First-principles data

PbCsCl<sub>2</sub>Br perovskite in No. 123, -3% uniaxial strain along [100], other dimensions held; revPBE; calculated band gap E<sub>g</sub> 1.55 eV; vs experiment: unstrained PbCsCl2Br (alloy, Pnma): band gap 2.88 eV